Computed values

formula, space group, system, method, remark, result, experiment
trigonal AlGaN₄Sc₂, "P3m1, no. 156", 2/2 superlattice, PBEsol, -, mean atomic volume 12.5 Å3/atom, -
orthorhombic CoFe₂MnNi₂Pd₂, "Pmmm, no. 47", 2/2 superlattice, MACE-MPA-0 (machine-learned potential), -, ΔH_f -0.02 eV/atom, -
PtTe, -, "sheet, two layers, parallel, Te over Pt", rev-vdW-DF2, -, DOS near E_F (about ±0.2 eV) 0.569 states/eV per atom; interlayer binding energy of the bilayer 0.463 J/m2, -
monoclinic AlGaIn₂P₄, "Pc, no. 7", 2/2 superlattice, PBE, -, mean atomic volume 23.6 Å3/atom, -
tetragonal GeSi₂, "I4₁/amd, no. 141", -, vdW-DF, -, ΔH_f 0.04 eV/atom, -
orthorhombic Al₂AsP, "Pmmm, no. 47", 3/3 superlattice, SCAN, doubtful: it includes the strain energy of another functional's geometry, ΔH_f -0.31 eV/atom, -
Heusler LiAg2Sn, Fm-3m, -, PBEsol, -, lattice parameter a 6.548 Å; ρ_calc 8.077 g cm⁻³; average nearest-neighbor distance 2.835 Å; mean Sn–neighbor distance (8 nearest neighbors) 2.835 Å, a = 6.592 Å (X-ray diffraction)
AlCdInS₄, -, "isolated sheet, double layer, interlayer rotation 180°, S over a subsurface S site", PBE+D3(BJ), -, lattice parameter a 3.835 Å; average nearest-neighbor distance 2.376 Å; out-of-plane distance between the outermost atoms 21.99 Å; distance between the centres of the two layers 12.49 Å, -